compound; symmetry; case; theory; remark; result; measured
Ru2CoPdSi8 (ruthenium cobalt palladium silicide); R3m, rhombohedral; at 3 GPa; PET-OMat-S (machine-learned potential); -; mean atomic volume 14.6 Å³ per atom; -
InGa2P3 (indium gallium phosphide); P3m1, trigonal; -; LDA; doubtful: it includes the strain energy of another functional's geometry; ΔH_f -0.31 eV/atom; -
OsC2 (osmium carbide); Pmmn, orthorhombic; on the lattice of OsB2; r²SCAN; -; average DOS within approximately ±0.4 eV of the Fermi level 0.275 states/eV per atom; -
GeV2Te4; I-4m2, tetragonal; -; PET-OMat-S (machine-learned potential); -; lowest zone-center optical phonon frequency (negative if imaginary) -40.65 cm⁻¹; -
RbLuAg8Sb4; C2/m; -; PBE; -; mean atomic volume 23.4 Å³ per atom; -
BN; Fmm2; -; LDA; -; mean atomic volume 8.6 Å³ per atom; BN (F-43m): volume = 5.91 Å³/atom (diffraction)
LiMg14SbO16; P4/mmm, tetragonal; +0.75% biaxial strain in the (110) plane; PET-OMAD-S (machine-learned potential); -; "strain-induced change in total energy 1.131 meV per atom; direction-averaged in-plane stress σ_ip (positive for tension) 2.427 GPa"; -
Li2ZnTiH8 (lithium zinc titanium hydride); P-1, triclinic; +3% uniaxial strain along [001], other dimensions held; PBE0; -; theoretical minimum direct band gap 3.158 eV; -
ordered WSe1.5Te0.5; Pmn2_1, orthorhombic; -; PBEsol; doubtful: it includes the strain energy of another functional's geometry; ΔH_f -0.46 eV/atom; -
Ge3Si3N8; Pm; -1.2% biaxial strain in the (100) plane; MACE-MPA-0 (machine-learned potential); -; "strain-induced change in total energy 4.042 meV per atom; direction-averaged in-plane stress σ_ip (positive for tension) -4.693 GPa"; -
ordered Cd0.8Hg0.2Te; R3m, rhombohedral; +1.6% biaxial strain in the (0001) plane; PBEsol; doubtful: the gap is so narrow that the bands may be crossed or inverted; theoretical minimum direct band gap 0.138 eV; unstrained Cd0.8Hg0.2Te (alloy, F-43m): band gap = 1.05 eV (300 K, optical transmission)
KNaAl2Te4 (potassium sodium aluminum telluride); I422, tetragonal; -1.5% uniaxial strain along [001]; vdW-DF-cx; -; mean atomic volume 30.1 Å³ per atom; -